We ran r2SCAN on the (10-1) surface of La2SiO5 in C2/c (ending in half a plane of O over O) and found that its O surface-atom displacement along the outward normal, referenced to the slab center is -0.21 Å.

We ran HSE06 on a (011)-oriented post-perovskite calcium stannate surface (outermost layer O, subsurface O and O, from the bulk band edges) and found that its ionization energy is 8.43 eV. In the lab, CaSnO3 (Pnma) shows an ionisation energy of 8.305 eV (film, 12 nm, in situ UPS).

We ran r2SCAN+U on the (001) surface of InWO4 in P21/c (ending in O over O and InW, from the bulk band edges) and found that its ionization energy is 5.27 eV.

When calcium pyrotantalate (Ca2Ta2O7) in No. 227 is calculated with r2SCAN, the cohesive energy with SOC is 6.86 eV per atom.

We ran r2SCAN on a (10-11)-oriented Zr5CoSb3 surface in No. 193 (outermost layer Sb, subsurface Zr and, on the other side, outermost layer Zr2Co, subsurface Sb) and found that its mean surface excess energy per unit area is 1.51 J m-2 and its mean surface stress (fxx + fyy)/2 (tension positive) is 1.8 N/m.

We ran r2SCAN on a (110)-oriented MgRu2O6 surface in No. 136 (outermost layer 2 O, subsurface O) and found that its work function φ is 6.55 eV.

We ran HSE06 on a Sn substitutional on Bi (SnBi) in AgBiCr2O8 in No. 82 (remark: By its imaginary polar vibration the perfect crystal would distort at 0 K, and these numbers are for the undistorted form) and found that its E(+1/0) - E_VBM is 1.74 eV and its donor ionization energy (+1/0) is 0.80 eV.

We ran r2SCAN on the (100) surface of La5Ni6In11 in Cmmm (ending in In over 2 La) and found that its surface energy is 1.13 J m-2.